Calculated properties

DFT-PBEsol predicts that VHf2S3Se3 (P3m1) (remark: doubtful: it includes the strain energy of another functional's geometry) has an E_form of -1.23 eV/atom.
DFT-PBEsol predicts that ScBiO3 (R3c) has an atomic volume of 13.5 Å3/atom. Experimentally, ScBiO3 (C2) has a volume of 13.73 Å³/atom (diffraction).